Computed values

crystal; symmetry; experiment; theory; result
Sn(AsO₄)(OH); #2; -; r2SCAN; "As quadrupolar coupling constant C_Q (absolute value) 28.0 MHz; highest pure quadrupole resonance frequency of arsenic 14.1 MHz"
Ca₅Pd₄Zn; #123; -; r2SCAN; "ε_2 at 0.5 eV excluding the intraband (Drude) term 33; ε_2 at 0.75 eV excluding the intraband (Drude) term 56; ε_2 at 1 eV excluding the intraband (Drude) term 62; ε_2 at 1.25 eV excluding the intraband (Drude) term 34; ε_2 at 1.5 eV excluding the intraband (Drude) term 15; ε_2 at 2 eV excluding the intraband (Drude) term 6.4"
RbLi₂Mg₂F₇; #139; -; r2SCAN; "Li quadrupolar coupling constant C_Q (absolute value) 0.027 MHz; highest pure quadrupole resonance frequency of lithium 0.013 MHz; V_zz at the Mg nucleus -0.176 ×10²¹ V/m²; quadrupole asymmetry parameter for magnesium 0.00; Mg quadrupolar coupling constant C_Q (absolute value) 0.848 MHz; highest pure quadrupole resonance frequency of magnesium 0.254 MHz"
Sr₃Pd₂₀P₆; #225; -; r2SCAN; "modulus of rigidity 37.1 GPa; Young's modulus E 103 GPa; Poisson ratio 0.38; ρ_calc 9.19 g/cm^3; bulk modulus B 143 GPa; A^U 0.32"
CsFeUN₃; #11; -; HSE06; calculated energy band gap 1.48 eV
Ba2Fe2AlF11; P32; -; r2SCAN+U; "barium 5p occupation number per atom 6.0; occupied Ba 5p band center relative to the valence band maximum -11.82 eV; iron 3d occupation number per atom 6.1; occupied Fe 3d band center relative to the valence band maximum -3.32 eV; aluminum 3p occupation number per atom 0.5; occupied Al 3p band center relative to the valence band maximum -6.53 eV"
SrCePuN₃; #11; -; r2SCAN; "m_h* (∥ b) 3.9 mₑ; hole mass along an axis tilted 4° from [101] 5.4 mₑ; hole mass along an axis tilted 19° from [101̄] 24 mₑ"
LiAg₂PdCl₆; #1; -; r2SCAN shifted to the HSE06 gap; "long-wavelength refractive index 2.23; ε_∞ 4.99; refractive index at a wavelength of 589 nm 2.16; optical birefringence (λ → ∞) 0.173; birefringence at 589 nm 0.325; E_onset (direct absorption, α = 1/μm) 1.74 eV"
HfNb₂Si₂; #127; -; r2SCAN; "CIELAB lightness L* 77; CIE a* -1; b* coordinate in CIELAB colour space 4; chroma in the CIE L*a*b* colour space 4"
CaRuIrP2; I-4m2; -; r2SCAN; "N(E_F) including spin-orbit coupling 0.29 per eV per atom; cohesive energy per atom with spin-orbit coupling (SOC) 5.23 eV per atom"
TiVSe₄; #12; -; r2SCAN+rVV10; "Ti atomic magnetic moment μ(Ti) 0.10 Bohr magnetons; V atomic magnetic moment μ(V) 1.32 Bohr magnetons"
Cu₅PS₄Cl₂; #38; -; r2SCAN; energy separation between the two highest valence bands 0.02 eV
SrAuScS₃; #62; -; r2SCAN + SOC; "VB spin splitting 0.00 meV; coefficient α of the SOC-induced valence-band spin splitting 0.00 eV Å; conduction-electron spin splitting 0.00 meV; conduction band spin splitting parameter α_c 0.00 eV Å"
ZrPt₁₂Sn₃; #123; -; r2SCAN; mean atomic volume 16.3 Å³/atom
SrPt₃Si₂; #194; -; r2SCAN; "Bader partial charge averaged over Sr sites 1.45 e; Bader partial charge averaged over Pt sites -1.15 e; Bader partial charge averaged over Si sites 1.00 e"
Mn₃O₅F; #12; -; r2SCAN+U; "Mn–O nearest-neighbor distance 1.87 Å; Mn–F nearest-neighbor distance 2.00 Å"
potassium strontium phosphate (KSrPO₄); #62; bulk modulus = 60 GPa (orthorhombic, high-pressure powder XRD); r2SCAN; "linear pressure coefficient of E_g 100 meV/GPa; calculated dE_g/d ln V -6.98 eV; calculated derivative of the smallest direct gap with respect to ln V -6.98 eV; bulk modulus B 69.6 GPa"
BaCuP; #187; -; r2SCAN; "real part of the relative permittivity at 633 nm 14; ε″(633 nm) 16"
Cu6CoF12; P-1; -; r2SCAN+U; enthalpy of formation -1.77 eV per atom
Ba₆Ag₅Au; #65; -; r2SCAN; "barium 5p occupation number per atom 6.0; Ba 5p-band center vs. E_F (occupied states) -14.39 eV; silver 4d occupation number per atom 9.9; Ag 4d-band center vs. E_F (occupied states) -4.91 eV; gold 5d occupation number per atom 9.9; Au 5d-band center vs. E_F (occupied states) -4.48 eV"
CdIn4Sb4S; R3m; -; r2SCAN+rVV10; D(E_F) 0.002 per eV per atom
WCuAl2; Cmmm; -; r2SCAN; "V_zz at the W nucleus -30.4 ×10²¹ V/m²; quadrupole asymmetry parameter for tungsten 0.01; V_zz at the Cu nucleus -5.20 ×10²¹ V/m²; quadrupole asymmetry parameter for copper 0.04; Cu quadrupolar coupling constant C_Q (absolute value) 27.6 MHz; highest pure quadrupole resonance frequency of copper 13.8 MHz"
Tl₂PbOsO₆; #148; -; r2SCAN; effective mass of electrons 1.10 mₑ
KTl₄F₅; #87; -; r2SCAN; enthalpy of formation -2.06 eV per atom